Crystal; Space group; Case; Functional; Remark; Result; experiment
AlAs2In4P3; Cm, monoclinic; silicon replacing phosphorus (next to 4 In), 1 of 9 replaced; PBEsol; -; "lattice constant a 7.197 Å; lattice constant b 4.160 Å; lattice constant c 17.20 Å; mean distance from the doped site to its 4 nearest neighbours 2.540 Å; change in volume per atom 0.383 %"; -
Cu5AuSn2; Amm2; Pb substituting for Sn (site 2 of 2), 25% Pb; r²SCAN; -; "lattice constant a 4.270 Å; lattice constant b 5.811 Å; lattice constant c 9.919 Å; mean distance from the doped site to its 12 nearest neighbours 2.905 Å; change in volume per atom 2.462 %"; -
TaW; Cmmm, orthorhombic; hafnium replacing tantalum, 1 of 16 replaced; r²SCAN; -; "lattice constant a 3.230 Å; lattice constant b 4.639 Å; lattice constant c 4.519 Å; mean distance from the doped site to its 8 nearest neighbours 2.829 Å; change in volume per atom 0.477 %"; -
HfSnO4; Pmma; N substituting for O (next to 1 Hf and 1 Sn), 6.25% N; r²SCAN; -; "lattice constant a 3.998 Å; lattice constant b 6.521 Å; lattice constant c 9.418 Å; mean distance from the doped site to its 2 nearest neighbours 2.015 Å; change in volume per atom 0.690 %"; -
Sb3Se2Te; P-3m1, trigonal; -; PBE+D3(BJ); -; "lattice constant a 4.166 Å; lattice constant c 22.42 Å"; -
AuO2Y; P6_3/mmc, hexagonal; hydrogen replacing oxygen, -1.5% biaxial strain in the (0001) plane, 1/16 doping; PBE; -; "lattice constant a 3.528 Å; lattice constant c 12.08 Å; mean distance from the doped site to its 4 nearest neighbours 2.161 Å; change in volume per atom -1.310 %"; -
Ge2Pd2Sr; I4/mmm, tetragonal; -; PBEsol; -; "lattice constant a 4.360 Å; lattice constant c 10.24 Å; density 7.604 g/cm³; mean distance to the nearest neighbour 2.677 Å; shortest distance between two atoms 2.507 Å"; a = 4.42, c = 10.104 Å (powder XRD)
popovite (As2Cu5O10); -; -; r²SCAN; doubtful; "lattice constant a 5.129 Å; lattice constant b 6.255 Å; lattice constant c 6.288 Å; density 5.315 g/cm³; mean distance to the nearest neighbour 1.774 Å; mean distance from As to its 4 nearest neighbours 1.698 Å"; -
Pt4NiSi5; P3m1; Al substituting for Si (site 2 of 5), 6.67% Al; PBE; -; "lattice constant a 3.784 Å; lattice constant c 12.98 Å; mean distance from the doped site to its 7 nearest neighbours 2.591 Å; change in volume per atom 0.145 %"; -
CoNiSi4; P4/mmm, tetragonal; germanium replacing silicon, 6.25% Ge-doped; PBEsol; -; "lattice constant a 3.785 Å; lattice constant c 5.348 Å; mean distance from the doped site to its 10 nearest neighbours 2.557 Å; change in volume per atom 0.962 %"; -
BiBrCdS2; C2/m, monoclinic; antimony replacing sulfur (4-fold site), 1 of 12 replaced; PBE; -; "lattice constant a 13.25 Å; lattice constant b 4.079 Å; lattice constant c 9.958 Å; mean distance from the doped site to its 4 nearest neighbours 2.935 Å; change in volume per atom 3.040 %"; -
Mo2Si8VW; I-4m2, tetragonal; -; PBE; -; "lattice constant a 4.524 Å; lattice constant c 15.73 Å"; -
hexagonal Si3Ti5; -; germanium replacing silicon, 16.7% Ge-doped; r²SCAN; -; "lattice constant a 7.464 Å; lattice constant c 5.133 Å; mean distance from the doped site to its 11 nearest neighbours 2.738 Å; change in volume per atom 0.734 %"; -
CsCrP2Te7; C2; -; PBE; -; "lattice constant a 10.24 Å; lattice constant b 11.15 Å; lattice constant c 7.773 Å; density 4.285 g/cm³; mean distance to the nearest neighbour 2.674 Å; β of the conventional cell 95.34 °"; -
CoSi4Ti; Amm2, orthorhombic; -; r²SCAN; -; "lattice constant a 3.582 Å; lattice constant b 3.473 Å; lattice constant c 12.41 Å; density 4.713 g/cm³; mean distance to the nearest neighbour 2.421 Å; shortest distance between two atoms 2.378 Å"; -
TiSn3S7Se; P3m1; Ta substituting for Sn (site 3 of 3), 1 in 9; PBE+D3(BJ); -; "lattice constant a 3.616 Å; lattice constant c 23.21 Å; mean distance from the doped site to its 6 nearest neighbours 2.468 Å; change in volume per atom -0.557 %"; -
HfN3Zr2; I4/mmm, tetragonal; -; PBE; -; "lattice constant a 3.236 Å; lattice constant c 13.73 Å; density 9.305 g/cm³; mean distance to the nearest neighbour 2.257 Å; shortest distance between two atoms 2.223 Å"; -
AlAsIn2Sb2; P3m1, trigonal; -; r²SCAN; -; "lattice constant a 4.429 Å; lattice constant c 10.93 Å"; -
ordered Ga0.6Al0.4As; R3m, rhombohedral; -; PBE; -; "lattice constant a 4.062 Å; lattice constant c 49.67 Å; density 4.475 g/cm³; mean distance to the nearest neighbour 2.484 Å; shortest distance between two atoms 2.480 Å"; -
BaO6SnSrTi; I-4, tetragonal; -; PBEsol; -; "lattice constant a 5.665 Å; lattice constant c 8.055 Å"; -
theta-CuGa2; P4/mmm, tetragonal; -0.75% biaxial strain in the (001) plane; PBEsol; -; "lattice constant a 2.788 Å; lattice constant c 5.787 Å"; unstrained CuGa2 (θ, tetragonal, P4/mmm): a = 2.83, c = 5.839 Å
rhombohedral As; -; -; PBE; -; "lattice constant a 3.811 Å; lattice constant c 10.78 Å; density 5.505 g/cm³; mean distance to the nearest neighbour 2.552 Å; shortest distance between two atoms 2.552 Å"; a = 3.76, c = 10.548 Å (α (metallic, rhombohedral), 299 K), density = 5.78 g/cm³ (grey, 293 K)
ordered Sn0.4Ge0.6; Cm, monoclinic; indium replacing tin (next to 1 Ge and 3 Sn), 25% In-doped; PBEsol; -; "lattice constant a 22.40 Å; lattice constant b 4.099 Å; lattice constant c 6.135 Å; mean distance from the doped site to its 4 nearest neighbours 2.774 Å; change in volume per atom -0.885 %"; -
AlGa2InO6; Cm, monoclinic; -; PBEsol; -; "lattice constant a 12.24 Å; lattice constant b 3.088 Å; lattice constant c 6.025 Å"; -